strontium selenate (SrSeO₄) in I4₁/amd, tetragonal by r2SCAN+rVV10 → cell volume per atom 15.3 Å^3/atom; vs lab value: SrSeO4 (P21/c): volume = 14.52 Å³/atom (diffraction)